First-principles data

Within r²SCAN, ordered Na0.2Li0.8F (space group R-3m) is found to have a bulk modulus of 71 GPa. Within r2SCANh, NaAl3P2Se2 (space group P-4m2) is found to have a computed band gap of 2.70 eV. Within r²SCAN, Fe2NiPt2 (space group Imm2) is found to have a formation energy of -0.27 eV per atom. GdLuO3 (space group R3c) was studied in r²SCAN, where its density equals 8.81 g/cm³, its energy above competing phases equals 38 meV/atom and its cohesive energy equals 7.12 eV/atom. Li4Si3O8 (space group I-4) was studied in DD-r2SCANH, where its excess of the least direct gap over the band gap by DD-r2SCANH equals 0.38 eV. Co3O5 (space group C2/c) was studied in r2SCAN+U, where its volume equals 8.5 Å³ per atom. Within r2SCAN+rVV10, MgIn2Se4 (space group Cmcm) is found to have a net magnetic moment of 0.00 μB per atom. TlSnBr3 (space group R3) was studied in HSE, where its computed least direct gap equals 2.51 eV. Within r2SCANh, PbMg2MoO6 (space group Cmcm) is found to have a net magnetic moment of 0.00 μB per atom. antifluorite Li6CoO4 was studied in r²SCAN (remark: the magnetic order is undecided), where its net magnetic moment equals 0.27 μB per atom. Nb3N2 (space group R-3c) was studied in r²SCAN, where its net magnetic moment equals 0.00 μB per atom. Within r²SCAN, FeB2 (space group P6/mmm) is found to have a net magnetic moment of 0.67 μB per atom. Within r²SCAN, KSr2NbS5 (space group I4/mcm) is found to have a net magnetic moment of 0.00 μB per atom. Ta2CTe2 (space group P-3m1) was studied in GGA-PBE, where its net magnetic moment equals 0.00 μB per atom. Within r2SCAN+rVV10, Na2SiB3 (space group R-3m) is found to have a net magnetic moment of 0.00 μB per atom. Fr2CdSnPo4 (space group Fddd) was studied in r2SCAN+rVV10, where its net magnetic moment equals 0.00 μB per atom. When CsCoO2 (Cmce) is measured, the ordered moment is 2.628 μB (for Co, 300 K, neutron powder diffraction). Within r2SCAN+U, CsCoO2 (space group Pna21) is found to have a largest atomic moment of 2.68 μB, a magnetisation of 0.00 T and a lead of parallel spins over the best other order of -276 meV per magnetic atom. CaPbF4 (space group I41/amd) was studied in PBE0, where its computed band gap equals 6.84 eV. CsKTe (space group F-43m) was studied in HSE, where its computed band gap equals 2.63 eV. LiPaN2 (space group Fm-3m) was studied in r²SCAN, where its net magnetic moment equals 0.00 μB per atom. LiBiO2 (space group Ibam) was studied in r2SCANh, where its formation energy equals -1.57 eV per atom. Within r²SCAN, λ-MoFe2 is found to have a formation energy of 0.14 eV per atom. Experimentally, BaAl2O4 (P63) has a formation enthalpy of -2324 kJ/mol (298 K, Kubaschewski's thermochemical tables). BaAl2O4 (space group I-4) was studied in GGA-PBE, where its formation energy equals -2.99 eV per atom. Ca2CrOsO6 (space group R-3) was studied in r²SCAN, where its density equals 6.22 g/cm³ and its cohesive energy equals 5.70 eV/atom. Within r²SCAN, Li3OsO4 (space group P21/c) is found to have a spin polarisation of a current along its best direction of 0.0 %, a largest altermagnetic splitting of 0.00 eV, a mean altermagnetic splitting of 0.000 eV and a lead of the best altermagnetic order over the best other of -3.6 meV per magnetic atom. Experimentally, Fe2MoO4 (inverse spinel, Fd-3m) has a saturation moment per atom of 0.0257 μB (0 K). Fe2MoO4 (space group Imm2) was studied in r²SCAN, where its largest atomic moment equals 3.50 μB, its magnetisation equals 0.00 T and its lead of parallel spins over the best other order equals -65 meV per magnetic atom. Within r2SCAN+rVV10, CoMn2O5(OH) (space group Pmn21) is found to have a shear modulus of 146 GPa and a Young's modulus of 358 GPa. As measured, NiSe2 (Pa-3) has a density of 6.72 g/cm³ (pyrite, powder, 298 K, pycnometry). cubic NiSe2 was studied in r²SCAN, where its density equals 6.55 g/cm³, its energy above competing phases equals -40 meV/atom and its cohesive energy equals 3.56 eV/atom. In experiments on La3CuGeS7 (P63), the band gap is 2.57 eV (hexagonal, approximate value). La3CuGeS7 (space group P63) was studied in r2SCANh, where its computed least direct gap equals 2.88 eV, its density equals 4.70 g/cm³ and its energy above competing phases equals -60 meV/atom. Within r²SCAN, Mn2RuPt9 (space group P-3m1) is found to have a volume of 15.1 Å³ per atom. Within HSE, ordered Cd2I2.5Cl0.5 (space group P3m1) is found to have a computed least direct gap of 2.76 eV. K2C2O4 (space group Pbam) was studied in r2SCAN+rVV10, where its computed least direct gap equals 3.08 eV.